{"compound": "Sb4AsPS4(010)", "space_group": "Cm, #8", "system": "5.9 Å film", "method": "GGA-PBEsol", "valence band maximum below the vacuum level [eV]": 5.2}
{"compound": "ordered SnSe0.75S0.25", "space_group": "Pm-3m, #221", "method": "GGA-PBEsol", "atomic volume [Å3/atom]": 26}
{"compound": "CdS", "space_group": "P63/mmc", "system": "(10-10) surface, 9.9 Å film", "method": "revPBE", "remark": "doubtful: it includes the strain energy of another functional's geometry", "surface formation energy [J/m²]": 0.3}
{"compound": "VTaIn2O8", "space_group": "Amm2, #38", "method": "PBE0", "calculated band gap [eV]": 5.5}
{"compound": "AlGa3PAs3", "space_group": "Cm, #8", "method": "GGA-PBE", "lattice parameter along the a axis [Å]": 13.33, "cell length b [Å]": 4.022, "lattice parameter c [Å]": 6.961, "cell angle beta (conventional cell) [deg]": 100.1}
{"compound": "germanium carbide", "space_group": "P6_3/mmc, #194", "system": "nanosheet, 1 layer", "method": "rev-vdW-DF2", "electron affinity χ [eV]": 3.0}
{"compound": "AuAg3", "system": "film with its surfaces parallel to the (111) planes, about 9 Å thick, with Sb for the outermost Au", "method": "revPBE", "electron work function [eV]": 4.3}
{"compound": "In5PAs3Sb(11-20)", "space_group": "R3m, #160", "system": "8.7 Å film", "method": "PBE+D3(BJ)", "valence band maximum below the vacuum level [eV]": 4.9}
{"compound": "calcite-type GaBO3", "space_group": "R-3c", "lab value": "a = 4.566, c = 14.176 Å (100 K, diffraction)", "method": "GGA-PBE", "lattice parameter along the a axis [Å]": 4.628, "lattice parameter c [Å]": 14.43}
{"compound": "CuPt-ordered In0.5Al0.5P", "lab value": "In0.5Al0.5P (alloy, F-43m): smallest direct gap 2.69 eV (film, 5 K)", "method": "HSE06@PBE", "calculated band gap [eV]": 2.1}
{"compound": "2H-CuScO2", "space_group": "P63/mmc", "lab value": "a = 3.217, c = 11.405 Å (200 K, diffraction)", "method": "GGA-PBE", "lattice parameter along the a axis [Å]": 3.249, "lattice parameter c [Å]": 11.46}
{"compound": "Bi2SbAs3Se2Te7", "system": "nanosheet", "method": "GGA-PBE", "remark": "doubtful", "valence band maximum below the vacuum level [eV]": 5.1}
{"compound": "RuTiGe2O8", "space_group": "Imm2, #44", "method": "SevenNet-0 (machine-learned potential)", "E_f [eV/atom]": -1.8}
{"compound": "indium antimonide-I(110)", "system": "9.4 Å film", "lab value": "electron affinity 4.59 eV (single crystal, (110) face, photoelectric threshold minus gap)", "method": "GGA-PBE", "electron affinity χ [eV]": 3.9}
{"compound": "Al5W", "space_group": "P6_322, #182", "system": "neutral Al vacancy (VAl) (site 1 of 3), 36-atom cell", "method": "GGA-PBEsol", "average outward relaxation of the first-neighbor shell around the defect [Å]": -0.054, "maximum host-atom displacement Δr_max [Å]": 0.136}
{"compound": "MnRhP4", "space_group": "P2/m", "system": "(110) surface, 9.7 Å film", "method": "GGA-PBEsol", "DOS within ~0.2 eV of EF [states/eV per atom]": 0.478, "spin polarization ratio near the Fermi energy [%]": -12.59, "maximum site-projected spin moment [μB]": 0.595}
{"compound": "CoC2N2S2", "space_group": "C2/m, #12", "method": "r2SCAN+rVV10", "average layer-to-layer distance [Å]": 5.702}
{"compound": "Al2Ga4P3As3", "space_group": "Cm", "method": "GGA-PBE", "lattice parameter along the a axis [Å]": 6.863, "cell length b [Å]": 11.89, "lattice parameter c [Å]": 6.530}
{"compound": "HfTiSe2Te2", "space_group": "P3m1", "system": "neutral Hf-on-Ti antisite, 24-atom cell", "method": "rev-vdW-DF2", "DOS within ~0.4 eV of EF [states/eV per atom]": 0.279}
{"compound": "gallium nitride", "system": "film with its surfaces parallel to the (110) planes, about 8 Å thick, with In for the outermost Ga", "method": "LDA", "⟨dNN⟩ [Å]": 1.946, "height difference Δz between the highest and lowest atoms [Å]": 6.725, "nearest-neighbour distance from a substitution site to the rest of the slab [Å]": 2.043}
{"compound": "yttria(010)", "space_group": "Pccn, #56", "system": "18.2 Å film", "method": "r²SCAN", "⟨dNN⟩ [Å]": 2.165, "vertical distance between the film's topmost and bottommost nuclei [Å]": 16.79, "smallest interatomic separation [Å]": 2.018}
{"compound": "boron subphosphide", "space_group": "R-3m, #166", "system": "neutral B antisite on the P site (BP), 28-atom cell", "method": "r²SCAN", "average outward relaxation of the first-neighbor shell around the defect [Å]": -0.076, "maximum host-atom displacement Δr_max [Å]": 0.125}
{"compound": "AlGaPSb(11-20)", "space_group": "R3m, #160", "system": "6.3 Å film", "method": "LDA", "electron affinity χ [eV]": 5.1}
{"compound": "ScLu3S4", "space_group": "Pm-3m, #221", "system": "neutral S vacancy (VS) (next to 6 Lu), 32-atom cell, from the pure elements", "method": "GGA-PBE", "remark": "doubtful", "defect formation energy [eV]": 3.6}
{"compound": "PbSi2Ge3(11-20)", "space_group": "P3m1, #156", "system": "6.2 Å film", "method": "GGA-PBE", "⟨dNN⟩ [Å]": 2.475, "vertical distance between the film's topmost and bottommost nuclei [Å]": 5.229, "smallest interatomic separation [Å]": 2.360}
{"compound": "sillimanite (Al2SiO5)", "space_group": "Pnma", "system": "neutral O vacancy (next to 3 Al), 32-atom cell", "lab value": "undoped Al2SiO5 (Pnma): band gap 9.1 eV (single crystal, XPS valence edge plus core-level electron energy loss onset)", "method": "GGA-PBEsol", "calculated largest gap near EF [eV]": 3.237, "calculated energy separation between the highest filled and lowest empty states [eV]": 3.237}
{"compound": "Cu2SrO2", "space_group": "Fddd, #70", "system": "Ag atom occupying a Sr lattice site (AgSr), 1 in 6", "method": "LAK", "maximum site-projected spin moment [μB]": 0.126}
{"compound": "AlGaInP3(11-20)", "space_group": "P3m1, #156", "system": "4.0 Å film", "method": "HSE06@PBE", "calculated band gap [eV]": 2.7}
{"compound": "Hg3CdS2Te2", "space_group": "Cmm2, #35", "method": "Stillinger-Weber (force field)", "Debye characteristic temperature from elastic data [K]": 172.2}
{"compound": "Bi2Sb2STe5", "space_group": "Cm", "method": "GGA-PBEsol", "remark": "without LO-TO splitting", "highest Γ-point phonon frequency [cm⁻¹]": 212}
{"compound": "β-tin Si", "space_group": "I41/amd", "system": "(001) surface, 22.4 Å film", "lab value": "Si (Fd-3m): surface energy 1.23 J/m² ({111} implied)", "method": "revPBE", "remark": "doubtful: it includes the strain energy of another functional's geometry", "surface formation energy [J/m²]": 0.9}
{"compound": "ordered Sr0.5Ca0.5F2", "space_group": "P4/mmm, #123", "method": "GGA-PBE", "Hill-averaged shear modulus GH [GPa]": 33.30, "E_VRH [GPa]": 86.32, "c11 [GPa]": 113.2, "c12 [GPa]": 56.04, "c13 [GPa]": 40.08, "c33 [GPa]": 135.8}